ilmenite-type MgGeO3 in R-3 was studied in HSE06, where its volume equals 9.7 Å³/atom. As measured, it has a volume of 9.67 Å³/atom (diffraction).

ScBiO3 in Pcca was studied in r²SCAN, where its formation energy per atom equals -2.51 eV atom⁻¹.

Within PBEsol, TaZrYO6 in P-31c is found to have a volume of 13.1 Å³/atom.

CuRu7 in Fm-3m was studied in MACE-MPA-0 (machine-learned potential), where its polycrystalline longitudinal elastic wave velocity v_l equals 6.488 km s⁻¹, its shear sound speed (polycrystalline) equals 3.610 km s⁻¹ and its Θ_D (elastic) equals 499.5 K.

CoIrFe4Ge2 in P-4m2 was studied in rVV10, where its electronic DOS in a window of about ±0.2 eV centered on the Fermi energy equals 0.498 states/eV per atom, its spin polarisation near the Fermi level equals 1.83 % and its highest spin moment of any atom equals 2.669 Bohr magnetons.

HfSiO4 in I41/amd (-1% uniaxial strain along [001]) was studied in r²SCAN (remark: doubtful: two programs disagree under PBEsol), where its orientationally averaged effective hole mass (harmonic average) equals 2.237 m₀.

ordered NbW0.2Mo0.8 in P4/mmm was studied in PET-OMat-S (machine-learned potential), where its C44 equals 39.93 GPa, its ν_VRH equals 0.380, its polycrystalline longitudinal elastic wave velocity v_l equals 5.352 km s⁻¹, its shear sound speed (polycrystalline) equals 2.357 km s⁻¹ and its Θ_D (elastic) equals 308.3 K.

Al2AuCuSe4 in I-4 (at 2 GPa) was studied in HSE06, where its lattice parameter a equals 5.702 Å, its cell parameter along the c axis equals 11.02 Å, its ρ equals 5.841 g/cm^3 and its mean NN distance equals 2.412 Å.

Within PBEsol, Ni2PtCo2Mn3 in Fmmm (remark: doubtful) is found to have a volume of 11.4 Å³/atom.

Mn2BaN3 in Cmcm was studied in PET-OMat-S (machine-learned potential), where its formation energy per atom equals -0.62 eV atom⁻¹.

C5H12Cl2N4OZn in P-1 (at 1.5 GPa) was studied in PET-OMat-S+D3(BJ) (machine-learned potential) (remark: without LO-TO splitting), where its top zone-centre optical mode equals 3497 1/cm.

Within optB86b-vdW+SOC, Fe2NpSi2 in I4/mmm is found to have a total magnetic moment per atom of 0.42 μB per atom.